Calculated properties

rock-salt NaCl in Fm-3m, (110) surface, 10.1 Å film
functional: DFT (PBE)
electron affinity χ: 1.98 eV
observed: NaCl (rock salt, Fm-3m): electron affinity = 0.5 eV (single crystal, from lowering of Na work function at Na colloids in NaCl, photoconductivity versus photoemission threshold)

ε-dititanium nitride in P42/mnm, no. 136
functional: DFT (PBE)
V/N: 12.4 Å³/atom
observed: volume = 12.37 Å³/atom (diffraction)

Pt7Au in Fm-3m
functional: DFT (LDA)
bulk modulus B_0: 292 GPa

D022 Pt3V, (100) surface plane, 7.7 Å film
functional: DFT (PBEsol)
N(E) within ~0.2 eV of E_F: 1.128 states/eV per atom
spin polarization ratio near the Fermi energy: 17.70 %
maximum local spin moment: 1.036 μB